First-principles data

Co2PtSi6 (space group No. 164)
functional: DFT (PBE)
density of states N(E) averaged over approximately EF ± 0.2 eV: 0.258 states/eV per atom

rock-salt LaSe (space group Fm-3m), at 1.5 GPa
functional: DFT (PBE)
density of states N(E) averaged over approximately EF ± 0.2 eV: 0.620 states/eV per atom
average electron speed at the Fermi level: 6.624 10⁵ m/s

Zr2Se3Te (space group Cm), -0.5% biaxial strain in the (100) plane
functional: DFT-LDA
remark: doubtful
density of states N(E) averaged over approximately EF ± 0.2 eV: 0.161 states/eV per atom

L21 Ru2FeSn
functional: DFT-LDA
density of states N(E) averaged over approximately EF ± 0.2 eV: 0.830 states/eV per atom
average electron speed at the Fermi level: 3.006 10⁵ m/s
spin polarization near the Fermi level: 39.37 %
maximum local spin moment: 2.851 Bohr magnetons
experiment: ordered moment 3.16 μB (for Fe, 15 K, neutron powder diffraction)

VTaO4 (space group No. 119)
functional: DFT (PBE)
density of states N(E) averaged over approximately EF ± 0.2 eV: 0.461 states/eV per atom
spin polarization near the Fermi level: 90.51 %
maximum local spin moment: 1.460 Bohr magnetons

Li2AgIn (space group No. 225)
functional: DFT-LDA
density of states N(E) averaged over approximately EF ± 0.2 eV: 0.281 states/eV per atom
average electron speed at the Fermi level: 11.39 10⁵ m/s
modulus of rigidity (Hill average): 29.74 GPa
VRH Young's modulus: 76.34 GPa
elastic constant C11: 74.83 GPa
elastic constant C12: 50.75 GPa

PdTe2 (space group P-3m1), +1.2% biaxial strain in the (0001) plane
functional: DFT (PBEsol)
density of states N(E) averaged over approximately EF ± 0.2 eV: 0.483 states/eV per atom
average electron speed at the Fermi level: 6.546 10⁵ m/s
energy relative to the unstrained structure: 2.576 meV/atom
mean in-plane stress (negative in compression): 1.447 GPa

Pb2AsPS6 (space group No. 12)
functional: rSCAN
density of states N(E) averaged over approximately EF ± 0.2 eV: 0.365 states/eV per atom

TiAg (space group No. 221)
functional: DFT (PBE)
density of states N(E) averaged over approximately EF ± 0.2 eV: 0.884 states/eV per atom
average electron speed at the Fermi level: 2.894 10⁵ m/s
spin polarization near the Fermi level: 5.49 %
maximum local spin moment: 0.645 Bohr magnetons

TaP (tantalum phosphide) (space group No. 187), ε_biax = -0.75% in the (11-20) plane
functional: DFT (PBE)
density of states N(E) averaged over approximately EF ± 0.2 eV: 0.152 states/eV per atom
average electron speed at the Fermi level: 4.081 10⁵ m/s
energy relative to the unstrained structure: 2.273 meV/atom
mean in-plane stress (negative in compression): -2.978 GPa

AuAg3In (space group No. 160), ε_biax = +1.5% in the (0001) plane
functional: DFT (PBEsol)
density of states N(E) averaged over approximately EF ± 0.2 eV: 0.294 states/eV per atom
mean in-plane stress (negative in compression): 2.168 GPa

CrTe2 (chromium ditelluride), ultrathin sheet, uniaxial ε = -1.6% along the shortest lattice translation
functional: DFT-LDA
density of states N(E) averaged over approximately EF ± 0.2 eV: 0.627 states/eV per atom
spin polarization near the Fermi level: 71.35 %
maximum local spin moment: 2.947 Bohr magnetons
energy relative to the unstrained structure: 1.281 meV/atom
uniaxial stress (tension positive): -0.646 N/m

Pb2GeSn (space group P-4m2)
functional: DFT-LDA
density of states N(E) averaged over approximately EF ± 0.2 eV: 0.186 states/eV per atom
average electron speed at the Fermi level: 6.694 10⁵ m/s

B2 PdAl (space group Pm-3m), +1% biaxial strain in the (110) plane
functional: DFT (PBE)
density of states N(E) averaged over approximately EF ± 0.2 eV: 0.324 states/eV per atom
average electron speed at the Fermi level: 10.35 10⁵ m/s
energy relative to the unstrained structure: 2.151 meV/atom
mean in-plane stress (negative in compression): 2.403 GPa

Ba2SrSi6 (space group No. 164), ε_biax = +1.5% in the (10-10) plane
functional: DFT-LDA
density of states N(E) averaged over approximately EF ± 0.2 eV: 0.294 states/eV per atom

VTaAs2Br2, ultrathin sheet, isotropic in-plane strain of +1%
functional: DFT-LDA
density of states N(E) averaged over approximately EF ± 0.2 eV: 1.082 states/eV per atom
maximum local spin moment: 0.000 Bohr magnetons

α-titanium sesquioxide
functional: GFN1-xTB (tight binding)
density of states N(E) averaged over approximately EF ± 0.2 eV: 1.798 states/eV per atom

RhRu2Ni (space group No. 156)
functional: r2SCAN meta-GGA
density of states N(E) averaged over approximately EF ± 0.2 eV: 1.172 states/eV per atom
average electron speed at the Fermi level: 3.466 10⁵ m/s

fluorite-type cobalt disilicide (space group No. 225), ε_biax = +1.6% in the (001) plane
functional: r2SCAN meta-GGA
density of states N(E) averaged over approximately EF ± 0.2 eV: 0.327 states/eV per atom
average electron speed at the Fermi level: 7.684 10⁵ m/s
energy relative to the unstrained structure: 4.394 meV/atom
mean in-plane stress (negative in compression): 3.588 GPa

Ti3Ir3GeSi2 (space group No. 189), P = 12 GPa
functional: DFT (PBEsol)
density of states N(E) averaged over approximately EF ± 0.2 eV: 0.665 states/eV per atom

Sr2HfNbO6 (space group I4/m)
functional: DFT (PBE)
density of states N(E) averaged over approximately EF ± 0.2 eV: 0.249 states/eV per atom

Ag2Hg (space group No. 191)
functional: PW91
density of states N(E) averaged over approximately EF ± 0.2 eV: 0.323 states/eV per atom

Pr2PdO4 (space group No. 139)
functional: WC
remark: doubtful: the cells may be in different spin or electronic states, so their differences needn't come from the stated change
density of states N(E) averaged over approximately EF ± 0.2 eV: 3.712 states/eV per atom

PbSi3C2Ge2 (space group Cmm2), at 5 GPa
functional: DFT (PBEsol)
density of states N(E) averaged over approximately EF ± 0.2 eV: 0.261 states/eV per atom